Simulation summary

Formula  Symmetry  lab value  Method  V/N [Å3/atom]
Ga3IrTi2  P63/mmc, No. 194  -  DFT-r2SCAN  15.2
GaLa3OS5  Pnma, No. 62  volume = 21.67 Å³/atom (diffraction)  DFT-r2SCAN  22.0
RbK2Au3P2  R-3m  -  r2SCAN+rVV10  26.4
ordered Zr0.75Ti0.25N  R-3m, No. 166  -  DFT-r2SCAN  11.4
In2PtCa  Cmcm, No. 63  -  DFT-r2SCAN  22.7
CuYBaTe3  Cmcm, No. 63  volume = 30.44 Å³/atom (diffraction)  DFT-r2SCAN  31.6
ReGe2  C2/m, No. 12  -  DFT-r2SCAN  16.1
Rb3BP2  C2/c  volume = 32.33 Å³/atom (diffraction)  r2SCAN+rVV10  31.9